Simulation summary

1. thortveitite-type Mn2V2O7: MACE-MPA-0 (machine-learned potential) (remark: not the ground state) volume 14 Å³/atom; vs measured: volume = 12.85 Å³/atom (diffraction)